K6ZnTe4 (P63mc), +1% biaxial strain in the (0001) plane / HSE06@PBE / computed band gap: 2.22 eV
CdMnTi2O6 (R-3), R-3 order with 0% unlike pairs / RPBE (remark: not the ground state) / net spin moment: 0.50 μB per atom
MnFe6Co (P4/mmm) / MEAM (force field) / elastic modulus C<sub>44</sub>: 126.2 GPa / Hill-averaged Poisson ratio: 0.303 / polycrystalline P-wave velocity: 6.018 km/s / transverse sound velocity v<sub>t</sub> of the polycrystalline aggregate: 3.198 km/s / elastic Debye temperature θ<sub>D</sub>: 468.2 K
Cs<sub>2</sub>LiCoF<sub>6</sub> (No. 166) / DFT-HSE06 / highest spin moment of any atom: 3.234 μB
Bi<sub>2</sub>GaSbTe<sub>6</sub>, two-dimensional crystal / DFT-r2SCAN / computed band gap: 0.51 eV
NiPtAg2Cu4 (P4/mmm), -2.4% biaxial strain in the (001) plane / DFT-PBEsol / mean atomic volume: 12.9 Å3/atom
BaYCuCoO5 (P4mm), +3% uniaxial strain along [100] / DFT-PBEsol (remark: doubtful) / density of states N(E) averaged over approximately E<sub>F</sub> ± 0.2 eV: 0.422 states/eV per atom / spin polarisation near the Fermi level: -33.43 % / E<sub>strain</sub>: 6.324 meV atom⁻¹
indium orthoarsenate (InAsO<sub>4</sub>) (No. 152), +0.8% biaxial strain in the (0001) plane / DFT-PBEsol / a-axis length: 5.096 Å / cell parameter along the c axis: 12.11 Å / volumetric mass density: 4.640 g/cm3 / average nearest-neighbour interatomic distance: 1.773 Å / shortest bond length from O to its first coordination sphere: 1.720 Å / maximum first-shell O–neighbour separation r<sub>max</sub>: 1.720 Å
CoFe (No. 187), -1% uniaxial strain along [0001] / DFT (LDA) (remark: doubtful) / density of states N(E) averaged over approximately E<sub>F</sub> ± 0.2 eV: 1.840 states/eV per atom / mean magnitude of the group velocity on the Fermi surface: 2.427 10⁵ m/s / E<sub>strain</sub>: 1.401 meV atom⁻¹ / σ<sub>uniaxial</sub> (tensile > 0): -6.216 GPa
IrAg3N (Pm-3m) / DFT-PBE (remark: doubtful) / net spin moment: 0.15 μB per atom
WC (P63mc), +3.6% biaxial strain in the (0001) plane / DFT (LDA) / a-axis length: 3.652 Å / cell parameter along the c axis: 8.369 Å / volumetric mass density: 13.46 g/cm3 / average nearest-neighbour interatomic distance: 2.059 Å / shortest bond length from C to its first coordination sphere: 2.037 Å / maximum first-shell C–neighbour separation r<sub>max</sub>: 2.111 Å; vs measured: unstrained WC (hexagonal, P-6m2): density = 15.5 g/cm³
D022 TaAl3 (I4/mmm) / DFT-PBEsol (remark: without LO-TO splitting) / top zone-centre optical mode: 360 cm^-1
Cs<sub>2</sub>PdBr<sub>3</sub>Cl (No. 38) / DFT-PBEsol / transverse sound velocity v<sub>t</sub> of the polycrystalline aggregate: 1.240 km/s / elastic Debye temperature θ<sub>D</sub>: 120.5 K
moganite (SiO2) (C2/c), +1% uniaxial strain along [001] / DFT-r2SCAN / mean atomic volume: 12.8 Å3/atom; vs measured: unstrained SiO2 (C2/c): volume = 12.67 Å³/atom (298 K, diffraction)
W<sub>2</sub>TiVSe<sub>8</sub> (No. 35) / PET-OMAD-S (machine-learned potential) (remark: without LO-TO splitting) / top zone-centre optical mode: 338 cm^-1
Te<sub>3</sub>MoO<sub>12</sub> (No. 123) / DFT-PBEsol / mean atomic volume: 13.4 Å3/atom
Sn2SSe (Pmn21), at 6 GPa / rVV10 (remark: without LO-TO splitting) / top zone-centre optical mode: 252 cm^-1
Ti2Te3 (P-31c), +0.8% uniaxial strain along [0001] / PET-OMat-S (machine-learned potential) / mean atomic volume: 25.7 Å3/atom
HgPbS<sub>2</sub> (No. 123) / DFT-PBEsol / elastic Debye temperature θ<sub>D</sub>: 201.6 K
BAlN<sub>2</sub> (No. 8) / SCAN / computed E<sub>g</sub>^dir: 5.034 eV
IrNiSi (No. 216) / DFT-PBE / Fermi-level density of states: 0.825 states/eV per atom / mean magnitude of the group velocity on the Fermi surface: 3.666 10⁵ m/s
chalcopyrite AgGaSe2 (I-42d) / HSEsol / computed E<sub>g</sub>^dir: 1.248 eV; vs measured: band gap = 1.8 eV (chalcopyrite, 298 K)
trigonal MoNbTa2P4 (P3m1), +3% (0001) biaxial strain / DFT-r2SCAN / a-axis length: 3.402 Å / cell parameter along the c axis: 12.84 Å / volumetric mass density: 8.701 g/cm3 / average nearest-neighbour interatomic distance: 2.530 Å / shortest bond length from Mo to its first coordination sphere: 2.495 Å / maximum first-shell Mo–neighbour separation r<sub>max</sub>: 2.496 Å
aluminium nitride (AlN), +0.5% uniaxial strain along [0001] / GW (G₀W₀@LDA) / computed E<sub>g</sub>^dir: 5.852 eV; vs measured: unstrained AlN (wurtzite, P63mc): band gap = 6.2 eV (298 K)
AlB<sub>3</sub>As<sub>4</sub> (No. 44), at 1.5 GPa / GFN1-xTB (tight binding) / mean atomic volume: 15.0 Å3/atom
β-tritin tetranitride, +1% biaxial strain in the (11-20) plane / DFT (LDA) / mean atomic volume: 16.0 Å3/atom
Y6ScInN8 (C2/m) / SevenNet-l3i5+D3(BJ) (machine-learned potential) (remark: without LO-TO splitting) / top zone-centre optical mode: 563 cm^-1
w-boron nitride / MACE-MPA-0+D3(BJ) (machine-learned potential) / VRH shear modulus G: 329.5 GPa / Young's modulus (Voigt–Reuss–Hill average): 788.1 GPa / elastic modulus C<sub>11</sub>: 914.8 GPa / elastic modulus C<sub>12</sub>: 215.7 GPa / elastic modulus C<sub>13</sub>: 144.1 GPa / elastic modulus C<sub>33</sub>: 1052 GPa; vs measured: BN (hexagonal, P63/mmc): Young's modulus = 33.78 GPa (ceramic, 298 K, hot-pressed, perpendicular to pressing); BN (zincblende, F-43m): shear modulus = 410 GPa (ceramic, resonance ultrasound spectroscopy with micromechanics correction)
Co<sub>3</sub>Cu<sub>2</sub> (No. 156), +1% biaxial strain in the (0001) plane / DFT-PBE / mean atomic volume: 11.5 Å3/atom
B<sub>2</sub>AlP<sub>2</sub>As (No. 156), +2.4% uniaxial strain along [0001], other dimensions held / PET-MAD-S 1.6 (machine-learned potential) (remark: without LO-TO splitting) / top zone-centre optical mode: 713 cm^-1
BiSbS<sub>3</sub> (No. 160) / PBE+D3(BJ) / enthalpy of formation: -0.41 eV atom⁻¹
VMoGeSi3 (Amm2) / PET-OMat-S (machine-learned potential) / mean atomic volume: 13.7 Å3/atom